Simulation summary

Crystal  Space group  System  Functional  Remark  Result  experimental value
ferroelectric LiTaO₃  -  neutral missing Ta atom (v_Ta), 40-atom cell  DFT-PBE  -  net spin moment of the cell 5 μB; largest spin moment on one atom 0.839 μB  -
C54 TiSi₂  Fddd, #70  (100) slab, 7.1 Å film  DFT-PBE  doubtful: it includes the strain energy of another functional's geometry  surface energy 2.10 J/m2  -
HfSnTe₄  P2/m, #10  -  LAK  doubtful: it includes the strain energy of another functional's geometry  energy of formation -0.40 eV/atom  -
ordered YCI₀.₅Br₀.₅  -  two-dimensional structure  DFT-PBEsol  doubtful: it includes the strain energy of another functional's geometry  energy of mixing from YCBr and YCI as such sheets 0.604 meV/atom  -
GaAl4P4As  R3m  (11-20) surface, 3.9 Å film  DFT (LDA)  -  ionization energy 6.06 eV  -
MgHg2ZnTe4  I-4  -  PBE+D3(BJ)  -  energy of formation -0.32 eV/atom  -
Zr₂CN  R3̄m, #166  B at the C position (B_C), 1 in 8  r2SCAN+SOC  doubtful: it includes the strain energy of another functional's geometry  substitution energy 1.13 eV  -
Al₂NP  R3̄m, #166  (101̄0) slab, 5.4 Å film  DFT-PBEsol  -  surface energy 0.93 J/m2  -
SnSi₂Ge₃  P3m1, #156  Al at the Sn position (Al_Sn), 1 in 4  optB88-vdW  doubtful: it includes the strain energy of another functional's geometry  substitution energy -0.27 eV  -
Bi3SbSe2Te4  -  neutral Te vacancy (next to 1 Bi and 2 Sb) in a sheet, 20-atom cell  DFT-PBEsol  doubtful  ionization energy 5.19 eV  -
BaCdSbF  P4/nmm, #129  (100) slab, 7.0 Å film  HSE06@PBE  -  computed band gap 0.92 eV  -
oP10-FeB₄  -  -  DFT-PBEsol  -  volume 7.1 Å³/atom  volume 7.28 Å³/atom (diffraction)
Re₃Te₂Se₂Br  P1̄, #2  -  PET-OMat-S+D3(BJ) (machine-learned potential)  -  volume 25.0 Å³/atom  -
Ga₆P₅As  Cm, #8  -  DFT-PBE  -  lattice constant a 13.16 Å; lattice constant b 3.915 Å; lattice constant c 11.13 Å  -
KAg₃  Pm3̄m, #221  -  RPBE  doubtful: the cell and its end members may not have kept one structure  energy of mixing from K and Ag in the Fm-3m structure 245.8 meV/atom  -
geikielite (MgTiO3)  R-3  -  HSEsol  -  computed band gap 5.21 eV  band gap 3.7 eV (geikielite)
In₂GaSb₃  P3m1, #156  Zn at the In position (Zn_In) (site 1 of 2), 1 in 8  DFT-PBEsol  -  density of states within about 0.4 eV of the Fermi level 0.151 states/eV per atom  -
rock-salt InP  -  (001) slab, 13.8 Å film  DFT (LDA)  doubtful: it includes the strain energy of another functional's geometry  surface energy 0.60 J/m2  InP (F-43m): surface energy 0.86 J/m² ((110) face, fracture surface energy)
YAlO₃  R3̄c, #167  (112̄0) slab, 8.0 Å film  DFT-PBE  -  surface energy 1.22 J/m2  -
Al₃PAs₂  I4̄m2, #119  neutral Al-on-As antisite defect (Al_As), 30-atom cell  DFT-PBE  -  net spin moment of the cell 1.999 μB; largest spin moment on one atom 0.154 μB  -
Au₂O₃  Fdd2, #43  (010) slab, 6.4 Å film  BLYP  doubtful: it includes the strain energy of another functional's geometry  surface energy 1.01 J/m2  -
RuFeS₄  P2/m, #10  neutral missing Ru atom (v_Ru), under +1.5% of biaxial strain in the (010) plane (on the ordered crystal's own axes), 24-atom cell  DFT-PBEsol  doubtful  net spin moment of the cell 0.350 μB; largest spin moment on one atom 0.055 μB  -
In₂Ga₄PAs₅  Pmm2, #25  neutral missing As atom (v_As) (site 1 of 3), 24-atom cell  DFT-PBEsol  -  mean outward shift of the defect site's first shell of neighbours -0.191 Å; largest shift of a host atom 0.950 Å  -
SbTe2I  Pmma  neutral Sb vacancy, 32-atom cell, from the pure elements  DFT-PBEsol  doubtful  defect formation energy 0.77 eV  -